Computed values

TlO$_{4}$Cl (F$\bar{4}$3m), biaxially strained by -1.5% in the (001) plane
functional: PET-OMAD-S (machine-learned potential)
V/N: 17.8 Å³ per atom
lab value: unstrained TlO4Cl (F-43m): volume 18.36 Å³/atom (diffraction)

TiS (P63/mmc), +3% uniaxial strain along [11-20]
functional: DFT-PBEsol
lattice parameter c: 6.371 Å
calculated density: 4.581 g/cm³
mean nearest-neighbour distance: 2.446 Å
shortest Ti nearest-neighbour distance: 2.446 Å
longest center-to-vertex distance in the Ti coordination polyhedron: 2.463 Å
mean transverse strain ε$_{trans}$: -0.806 %
lab value: unstrained TiS (NiAs type, P63/mmc): a = 3.28, c = 6.421 Å; unstrained TiS (P63/mmc): density 4.57 g/cm³ (x-ray)

MnFeCo$_{3}$Ni$_{3}$ (P4mm)
functional: PET-OMat-S (machine-learned potential)
V/N: 11.1 Å³ per atom

α-WO$_{3}$ (P4/nmm)
functional: DFT-PBE
calculated density: 6.712 g/cm³
mean nearest-neighbour distance: 1.841 Å
a-axis lattice constant: 5.366 Å
lattice parameter c: 3.984 Å
minimum nearest-neighbour distance for W: 1.769 Å
lab value: a = 5.25, c = 3.915 Å (α (tetragonal), phase stable 720 to 900 C); WO3 (P21/c): density 7.27 g/cm³

MgZn$_{4}$O$_{5}$ (P3m1), uniaxial strain ∥ [1$\bar{1}$00]: +3%
functional: DFT-PBEsol
electron band mass: 0.19 m0

wurtzite AlN (P63mc), +1.5% uniaxial strain along [11-20], other dimensions held
functional: DFT-PBEsol
lowest zone-center optical phonon frequency (negative if imaginary): 235.7 cm⁻¹
average high-frequency dielectric constant: 4.594
lab value: unstrained AlN (P63mc): electronic permittivity 4.6

In$_{2}$GaAlO$_{6}$ (R3)
functional: DFT-PBE
remark: without LO-TO splitting
highest-frequency Γ mode without LO–TO splitting: 626 cm⁻¹

Ta$_{3}$NbS$_{8}$, freestanding sheet, +1% in-plane biaxial strain
functional: DFT (r2SCAN)
remark: without LO-TO splitting
highest-frequency Γ mode without LO–TO splitting: 396 cm⁻¹

Na$_{3}$AuI$_{4}$ (R$\bar{3}$m)
functional: PET-MAD-S 1.6 (machine-learned potential)
heat of formation: -1.15 eV/atom

In$_{2}$GaBSb$_{4}$ (R3m)
functional: PET-OMat-S (machine-learned potential)
heat of formation: 0.19 eV/atom

GaB5N5As (P3m1)
functional: GFN1-xTB (tight binding)
remark: without LO-TO splitting
highest-frequency Γ mode without LO–TO splitting: 985 cm⁻¹

PtMoS$_{4}$ (P2/m)
functional: r2SCAN+rVV10
calculated E$_{gap}$: 0.00 eV